First-principles data

compound & space group & case & functional & remark & result & experiment \\
\hline
CuSc4MnSe8 & R3m & - & r²SCAN & - & ρ 4.625 g cm⁻³; nearest-neighbor distance averaged over all atoms 2.544 angstrom; lattice parameter a 7.799 angstrom; cell length c 19.02 angstrom; mean radius of the first coordination shell around the scandium site 2.677 angstrom & - \\
C20H14N2O8 & P-1 & at 4 GPa & r2SCAN+D4 & - & average volume per atom 8 Å³ per atom & C20H14N2O8 (P-1) at ambient pressure: volume 9.84 Å³/atom (296 K, diffraction) \\
Ca$_2$Cu$_2$BiSb & P$\bar{4}$m2, No. 115 & - & BEEF-vdW & - & formation energy from the elements -0.5 eV per atom & - \\
La$_5$As$_4$Bi & I4/mmm, No. 139 & - & GGA-PBEsol & without LO-TO splitting & highest Γ-point phonon frequency 177 cm^-1 & - \\
NbSn2 & Fddd & - & GGA-PBEsol & - & bulk modulus B$_0$ 109 GPa & - \\
MoPd$_5$Te & P4/mmm, No. 123 & - & MACE-MPA-0 (machine-learned potential) & - & second-order elastic constant C$_{44}$ 50.89 GPa; highest zone-center phonon frequency of the computed cell 180.8 cm^-1; polycrystalline Poisson's ratio ν (Hill average) 0.324; polycrystalline longitudinal sound velocity 4.098 km/s; transverse elastic wave velocity in the polycrystal 2.091 km/s; θ$_D$ from elastic constants 270.2 K & - \\
BaInAlO$_4$ & I4mm, No. 107 & - & SCAN+rVV10 & - & harmonic mean of the directional hole effective masses 1.502 m_0 & - \\
CaInAlSe$_4$ & I$\bar{4}$, No. 82 & - & CAM-B3LYP & - & computed lowest direct bandgap 5.931 eV & - \\